Simulation summary

| compound | space group | case | theory | remark | result | experiment |
|---|---|---|---|---|---|---|
| VW2B2 | P4/mbm | - | DFT (PBEsol) | - | resistivity at 300 K 19.8 μΩ cm | - |
| Pt7Ni | Fm-3m | +2% biaxial strain in the (001) plane | DFT (PBEsol) | without LO-TO splitting | highest zone-center phonon 207 cm-1 | - |
| BaYZn | P4/mmm | - | HSE06 hybrid DFT | - | density of states within about 0.2 eV of the Fermi level 0.917 states/eV per atom | - |
| barium hexafluorosilicate | Fm-3m | - | PET-MAD-S 1.6 (machine-learned potential) | - | formation energy -3.77 eV/atom | BaSiF6 (R-3m): formation enthalpy -2952 kJ/mol |
| CaVB4 | P6/mmm | - | SevenNet-0 (machine-learned potential) | - | elastic constant C44 91.30 GPa; Poisson's ratio (Hill average) 0.279; longitudinal speed of sound in a polycrystal 9.647 km/s; transverse speed of sound in a polycrystal 5.342 km/s; elastic Debye temperature 828.6 K | - |
| RbCuCl2 | P4/nmm | - | RS-DDH | - | calculated band gap 4.50 eV | - |
| Hf3ZrC2S2 | P3m1 | - | WC | - | density of states within about 0.2 eV of the Fermi level 0.194 states/eV per atom | - |
| KSeBiS | Cm | - | DFT-LDA | - | volume 29.1 Å³/atom | - |
| LuSbO4 | P2/c | - | MACE-MPA-0 (machine-learned potential) | - | shear modulus (Hill average) 67.82 GPa; Young's modulus (Hill average) 174.1 GPa; Poisson's ratio (Hill average) 0.284; longitudinal speed of sound in a polycrystal 5.364 km/s; transverse speed of sound in a polycrystal 2.947 km/s; elastic Debye temperature 418.3 K | - |
| NaLiZnPbSe4 | Pc | - | r2SCAN meta-GGA | doubtful | mean electronic relative permittivity 6.293; long-wavelength refractive index (mean over directions) 2.509 | - |
| Sc2InY2N5 | I4mm | - | r2SCAN meta-GGA | - | formation energy -1.58 eV/atom | - |
| Ca2SnO4 | Imma | - | DFT (PBEsol) | - | volume 14.5 Å³/atom | Ca2SnO4 (Pbam): volume 13.02 Å³/atom (diffraction) |